KO2Sc in P63/mmc, hexagonal by r2SCAN+D3(BJ)-ATM (remark: without LO-TO splitting) → top optical phonon 619 cm⁻¹
wolframite-type ScTaO4 in P2/c, -3% uniaxial strain along [010], other dimensions held by DFT-PBEsol (remark: without LO-TO splitting) → top optical phonon 838 cm⁻¹
Cd3Mg3Se5Te in P3m1, trigonal by MACE-MPA-0 (machine-learned potential) (remark: without LO-TO splitting) → top optical phonon 286 cm⁻¹
SSe2Si2Te in Cm, monoclinic by rVV10 (remark: without LO-TO splitting) → top optical phonon 507 cm⁻¹
AlH6NaSr in F-43m, cubic, [001]–[110] shear strain: +3% by r2SCAN+D4 (remark: without LO-TO splitting) → top optical phonon 1591 cm⁻¹
Rh3Ni2 in C2/m by DFT-PBEsol (remark: without LO-TO splitting) → top optical phonon 251 cm⁻¹
AsNiZn in F-43m, cubic by DFT (LDA) (remark: without LO-TO splitting) → top optical phonon 232 cm⁻¹
CaN2O8Sn in C2/m, monoclinic by DFT-PBEsol (remark: without LO-TO splitting) → top optical phonon 1158 cm⁻¹
HfK2PbTe4 in P2/m, monoclinic, at a pressure of 2 GPa by DFT-r2SCAN (remark: without LO-TO splitting) → top optical phonon 172 cm⁻¹
LiIrSe2 in R-3m by r2SCAN+D3(BJ) (remark: without LO-TO splitting) → top optical phonon 212 cm⁻¹
CdLaScZn in I-4m2, tetragonal, fixed MgLaScCd cell by HSE03 (remark: without LO-TO splitting) → top optical phonon 133 cm⁻¹
CuO4S in I-4, tetragonal by DFT-PBEsol (remark: doubtful: the cells may be in different spin or electronic states, so their differences needn't come from the stated change; without LO-TO splitting) → top optical phonon 1029 cm⁻¹ [observed: CuO4S (Pnma): highest zone-centre phonon = 1195 cm⁻¹ (powder, Raman)]
NbW2Mo9 in Immm, -0.75% biaxial strain in the (010) plane by DFT-PBEsol (remark: without LO-TO splitting) → top optical phonon 272 cm⁻¹
YCu2Al3 in P6/mmm by PET-OMAD-S (machine-learned potential) (remark: without LO-TO splitting) → top optical phonon 452 cm⁻¹
Mo2V in C2/m, monoclinic by DFT-PBEsol (remark: without LO-TO splitting) → top optical phonon 283 cm⁻¹
AgCu2Ni2Pd in Cmmm, orthorhombic by HSE03 (remark: doubtful; without LO-TO splitting) → top optical phonon 260 cm⁻¹
InSb3SeTe5 in Pm, monoclinic by PET-OMat-S+D3(BJ) (machine-learned potential) (remark: without LO-TO splitting) → top optical phonon 170 cm⁻¹
HfS2 in P63mc, hexagonal by r2SCAN+D3(BJ) (remark: without LO-TO splitting) → top optical phonon 336 cm⁻¹ [observed: HfS2 (P-3m1): highest zone-centre phonon = 336 cm⁻¹ (single crystal, Raman scattering)]
AlO4W in C2/m, monoclinic by DFT-r2SCAN (remark: without LO-TO splitting) → top optical phonon 897 cm⁻¹
CoGaHfOs in F-43m, cubic by DFT-r2SCAN (remark: without LO-TO splitting) → top optical phonon 215 cm⁻¹
Zn2Si in Fm-3m, +2% biaxial strain in the (001) plane, other dimensions held by DFT (LDA) (remark: without LO-TO splitting) → top optical phonon 236 cm⁻¹
Bi2Cu2O2SSe in P4mm, tetragonal, -1.2% [001] uniaxial strain by rVV10 (remark: without LO-TO splitting) → top optical phonon 405 cm⁻¹
tellurobismuthite (Bi2Te3), -3.6% strain along [1-100], no Poisson relaxation by PET-OMat-S+D3(BJ) (machine-learned potential) (remark: without LO-TO splitting) → top optical phonon 152 cm⁻¹ [observed: unstrained Bi2Te3 (R-3m): highest zone-centre phonon = 134 cm⁻¹ (single crystal, 298 K, A1g Raman mode, bulk, Raman spectroscopy)]
InAl2P2Sb in P3m1 by DFT-PBEsol (remark: without LO-TO splitting) → top optical phonon 403 cm⁻¹
CaGe2PdRu in I-4m2, tetragonal by PET-OMat-S (machine-learned potential) (remark: without LO-TO splitting) → top optical phonon 246 cm⁻¹
LaIBr2 in Cmc21, -1% uniaxial strain along [100] by HSE06+D3(BJ) (remark: without LO-TO splitting) → top optical phonon 172 cm⁻¹
BrS2Sb2ScSe2 in C2/m, monoclinic, +2% strain along [010], no Poisson relaxation by SevenNet-0+D3(BJ) (machine-learned potential) (remark: without LO-TO splitting) → top optical phonon 271 cm⁻¹
NbP2Sc in R3m, rhombohedral by MACE-MPA-0 (machine-learned potential) (remark: without LO-TO splitting) → top optical phonon 302 cm⁻¹
CaLaNi2Si4 in Amm2, orthorhombic by SevenNet-l3i5 (machine-learned potential) (remark: without LO-TO splitting) → top optical phonon 398 cm⁻¹
CaEr2S3 in P-3m1, trigonal by PET-OMat-S (machine-learned potential) (remark: without LO-TO splitting) → top optical phonon 302 cm⁻¹
CuHg2InSe4 in Cm, monoclinic by DFT-PBEsol (remark: without LO-TO splitting) → top optical phonon 200 cm⁻¹
Bi2Ca2CsRb in P4mm, tetragonal by PET-MAD-S 1.6 (machine-learned potential) (remark: without LO-TO splitting) → top optical phonon 183 cm⁻¹